{"formula": "InGaP2", "sg": "Cm", "observed": "Ga0.5In0.5P (alloy, F-43m): band gap 1.9 eV (298 K, direct, random alloy (disordered Ga/In))", "xc": "HSE06 hybrid DFT", "calculated E_gap [eV]": 1.71}
{"formula": "Cu2CdSnSe3Te", "sg": "Cm", "case": "-1.5% (010) biaxial strain", "xc": "optB88-vdW", "atomic volume [Å^3/atom]": 26.3}
{"formula": "indium gallium aluminum antimonide In3GaAlSb5", "sg": "Imm2", "xc": "PET-OMAD-S (machine-learned potential)", "frequency of the lowest Γ-point optical mode (negative values denote imaginary frequencies) [cm-1]": 37.65, "mean κ_lat (T = 300 K) [W m⁻¹ K⁻¹]": 7.648, "Tr(κL)/3 at 300 K with zero isotopic mass variance [W m⁻¹ K⁻¹]": 7.690}
{"formula": "calcium yttrium ruthenium silicide CaYRu2Si2", "sg": "P4mm", "xc": "PET-OMat-S (machine-learned potential)", "formation energy per atom [eV/atom]": -0.73}
{"formula": "Sr6Si2N", "sg": "Fm-3m", "xc": "PET-OMAD-S (machine-learned potential)", "polycrystalline longitudinal sound velocity [km/s]": 4.239, "polycrystalline transverse sound velocity [km/s]": 2.700, "elastic Debye temperature θD [K]": 286.4}
{"formula": "LuGaSe2", "sg": "R-3m", "xc": "WC", "mh* (harmonic average over directions) [m_0]": 0.192, "Voigt–Reuss–Hill shear modulus [GPa]": 30.05, "modulus of elasticity (Hill average) [GPa]": 73.63, "elastic constant C11 [GPa]": 85.24, "elastic constant C12 [GPa]": 20.93}
{"formula": "Pt-Mn compound PtMn", "sg": "R-3m", "observed": "PtMn (P4/mmm): volume 13.79 Å³/atom (diffraction)", "xc": "DFT (PBEsol)", "remark": "not the ground state; doubtful", "atomic volume [Å^3/atom]": 12.9}
{"formula": "calcium palladium arsenide Ca2Pd3As", "sg": "R-3m", "xc": "r2SCAN+rVV10", "density of states within about 0.2 eV of the Fermi energy [states/eV per atom]": 0.423}
{"formula": "Zr-Sc-Ag compound ZrScAg8", "sg": "P4/m", "xc": "r2SCAN meta-GGA", "cell parameter a [angstrom]": 6.624, "unit-cell edge length c [angstrom]": 4.061, "ρ [g/cm³]": 9.311, "mean NN distance [angstrom]": 2.912}
{"formula": "scandium zinc indium oxide ScZn3InO6", "sg": "R3m", "xc": "DFT (PBEsol)", "elastic constant C13 [GPa]": 92.14, "elastic constant C33 [GPa]": 211.0, "elastic constant C44 [GPa]": 44.33, "ν_VRH": 0.354, "polycrystalline longitudinal sound velocity [km/s]": 6.208, "polycrystalline transverse sound velocity [km/s]": 2.949}
{"formula": "sodium magnesium antimonide NaMgSb", "sg": "F-43m", "xc": "DFT (PBEsol)", "frequency of the lowest Γ-point optical mode (negative values denote imaginary frequencies) [cm-1]": 179.7, "Δn (ne − no)": 0.000}
{"formula": "In3Al4P7", "sg": "R3m", "case": "+2.4% uniaxial strain along [1-100]", "xc": "DFT (PBEsol)", "atomic volume [Å^3/atom]": 22.7}
{"formula": "Mg2Ge2AsP3", "sg": "C2", "xc": "PET-OMAD-S (machine-learned potential)", "K0 [GPa]": 63}
{"formula": "sodium silver copper telluride Na2AgCuTe2", "sg": "P-6m2", "xc": "evGW@r2SCAN", "calculated E_gap [eV]": 1.28}
{"formula": "Mo3S3Se2Te", "sg": "P3m1", "case": "+1.6% [1-100] uniaxial strain, lateral dimensions fixed", "xc": "BEEF-vdW", "frequency of the lowest Γ-point optical mode (negative values denote imaginary frequencies) [cm-1]": 10.24}
{"formula": "SrCaF2", "sg": "R-3m", "xc": "r2SCAN meta-GGA", "remark": "without LO-TO splitting", "highest Γ-point phonon frequency [cm-1]": 318}
{"formula": "Sc-Zr compound ScZr3", "sg": "P4/mmm", "xc": "PET-OMat-S (machine-learned potential)", "formation energy per atom [eV/atom]": 0.04}
{"formula": "CuAu-type copper indium sulfide", "case": "ε_biax = +1% in the (001) plane, all other strains zero", "observed": "unstrained CuInS2 (chalcopyrite, I-42d): band gap 1.53 eV (single crystal, 300 K, spectroscopic ellipsometry)", "xc": "BEEF-vdW", "calculated E_gap [eV]": 0.00}
{"formula": "scandium indium aluminum nitride Sc2InAl3N6", "sg": "P3m1", "case": "lattice fixed to that of Sc2GaAl3N6", "xc": "DD-RSH-CAM", "calculated E_gap [eV]": 2.86}
{"formula": "strontium calcium hafnium nitride SrCaHf2N4", "sg": "P4mm", "case": "-0.8% (001) biaxial strain", "xc": "LC-ωPBE", "calculated E_gap [eV]": 7.82}
{"formula": "hexagonal lanthanum oxide", "case": "+1.5% [1-100] uniaxial strain", "observed": "unstrained La2O3 (P-3m1): band gap 6.0 eV (indirect, approximate)", "xc": "DFT (PBEsol)", "calculated E_gap [eV]": 3.70}
{"formula": "Zn8SeTe7", "sg": "P3m1", "case": "ε_biax = -3% in the (10-10) plane, all other strains zero", "xc": "HSE06 hybrid DFT", "mean NN distance [angstrom]": 2.569, "minimum first-shell coordination distance d_min of Zn [angstrom]": 2.428, "distance from zinc to the furthest atom in its first coordination sphere [angstrom]": 2.612}
{"formula": "Rb3SeO4H", "sg": "P-43m", "case": "lattice fixed to that of Cs3SeO4H", "xc": "DFT (PBEsol)", "remark": "without LO-TO splitting", "highest Γ-point phonon frequency [cm-1]": 799}
{"formula": "Zr-Co-Ni compound Zr2CoNi", "sg": "P21/m", "case": "ε_biax = +1% in the (001) plane, all other strains zero", "xc": "r2SCAN meta-GGA", "calculated E_gap [eV]": 0.00}